DFT results

Sc2Ni9Ga (P4/mmm), +2.4% biaxial strain in the (001) plane
functional: LDA
volume: 11.5 Å³ per atom

Ir4Ni5Pt (Amm2)
functional: PET-OMat-S (machine-learned potential)
volume: 12.9 Å³ per atom

Sc2InGa2N5 (I4mm)
functional: PET-OMAD-S (machine-learned potential)
volume: 10.8 Å³ per atom

Ti4Sn3SrO12 (Amm2, #38), pressurized to 4 GPa
functional: GGA-PBEsol
volume: 12.0 Å³ per atom

TiZn6O8 (Fm-3m, #225)
functional: TM
volume: 10.5 Å³ per atom

InCu5F8 (R-3m, #166)
functional: GGA-PBEsol
volume: 13.0 Å³ per atom

Sn2SiGe5C2 (Cm, #8), -1% equibiaxial strain in (001)
functional: GGA-PBEsol
volume: 19.2 Å³ per atom

Co4FeZr (F-43m, #216)
functional: r²SCAN
volume: 12.7 Å³ per atom

K7Au5Sb4O16 (P2)
functional: GGA-PBEsol
volume: 15.6 Å³ per atom

Ta2TiMoSi4 (Pmm2), +1% uniaxial strain along [010]
functional: r2SCAN+SOC
volume: 15.3 Å³ per atom

ordered Sn0.5Ge0.5Se (Pmmm, #47)
functional: SCAN+rVV10
volume: 24.5 Å³ per atom

NiPt4Fe5 (Pmmm, #47), +1.2% equibiaxial strain in (001)
functional: r²SCAN
volume: 13.6 Å³ per atom

chalcopyrite-type SnZnP2, -1% equibiaxial strain in (001)
functional: GGA-PBEsol
volume: 22.1 Å³ per atom

PdFe3Sc4 (Cmmm, #65)
functional: GGA-PBEsol
remark: doubtful: it relaxed to a cell whose proportions differ from the given one's by over 8%
volume: 15.3 Å³ per atom

C6HF5O (Cc, #9), -2% uniaxial deformation along [100]
functional: rVV10
volume: 11.0 Å³ per atom
experiment: unstrained C6HF5O (Cc): volume = 12.02 Å³/atom (292 K, diffraction)

Al4GaAs2Sb3 (I-4m2, #119), -1.5% equibiaxial strain in (001)
functional: r2SCAN+D4
volume: 26.0 Å³ per atom

W2NiPt (I4/mmm)
functional: GGA-PBEsol
volume: 14.1 Å³ per atom

Al6NiCu3Co2 (Pm, #6), +4.5% uniaxial deformation along [001]
functional: GGA-PBEsol
volume: 12.4 Å³ per atom

BaSiSb2O8 (C2/m, #12)
functional: SevenNet-0 (machine-learned potential)
volume: 15.4 Å³ per atom

In4HgSb4S (R3m, #160)
functional: r²SCAN
volume: 33.6 Å³ per atom

Bi12HfO20 (I23)
functional: GGA-PBEsol
volume: 16.0 Å³ per atom

Cu2Pt3 (R-3m, #166)
functional: MEAM (force field)
volume: 14.1 Å³ per atom

hexagonal NiSrO3 (P6_3/mmc, #194), pressurized to 9 GPa
functional: HSE
volume: 11.1 Å³ per atom

HfZr2SnTe8 (P2/m)
functional: r2SCAN+D3(BJ)
volume: 31.7 Å³ per atom

ZrTeFI (R3m, #160)
functional: LDA
volume: 23.2 Å³ per atom

VTiZrN3 (P3m1, #156), +1.6% equibiaxial strain in (0001)
functional: revTPSS
volume: 10.2 Å³ per atom

Ni3Pt2Mn (Pmmm, #47), pressurized to 4 GPa
functional: PET-OMat-S (machine-learned potential)
volume: 12.2 Å³ per atom

Pd2Te3 (R-3m, #166)
functional: vdW-DF3-opt1
volume: 23.3 Å³ per atom

TiMgCl6 (P-3, #147)
functional: HSE
volume: 26.4 Å³ per atom

SnVTiTaS8 (P2/m, #10)
functional: r2SCAN+D3(BJ)
volume: 20.2 Å³ per atom

Sc2KRbS4 (P-6m2, #187)
functional: TM
volume: 23.3 Å³ per atom

Ni8Co4Fe (C2/m, #12), pressurized to 8 GPa
functional: CHGNet 0.3.0 (machine-learned potential)
volume: 10.4 Å³ per atom